First-principles data

| Compound | Symmetry | Case | Method | Remark | Result | measured |
|---|---|---|---|---|---|---|
| C6H9InF3NO | P21/c | - | optPBE-vdW | doubtful | mean electron mass 6.69 electron masses | - |
| MnSTe | F-43m | - | PET-OMat-S (machine-learned potential) | - | volume 19.4 Å³ per atom | - |
| SnGeO3 | R-3 | - | rev-vdW-DF2 | - | hole mass (harmonic mean over directions) 0.589 m_e | - |
| Ag2CO3 (disilver carbonate) | P21/m | +1% [001] uniaxial strain | DFT-r2SCAN | - | calculated band gap 0.80 eV | unstrained Ag2CO3 (monoclinic, P21/m): band gap = 2.36 eV (powder, UV-vis diffuse reflectance) |
| Ba2UNiO6 | Fm-3m | - | DFT-r2SCAN | doubtful | hole mass (harmonic mean over directions) 1.365 m_e | - |
| H4CuO2Cl2 | Pmna | external pressure of 5 GPa | rev-vdW-DF2 | doubtful | hole mass (harmonic mean over directions) 1.687 m_e | - |
| face-centered cubic platinum | - | - | DFT (LDA) | - | volume 14.7 Å³ per atom | volume = 15.08 Å³/atom (diffraction) |
| SnO2 | P6222 | - | DFT-PBEsol | - | volume 22.6 Å³ per atom | SnO2 (P42/mnm): volume = 11.91 Å³/atom (diffraction) |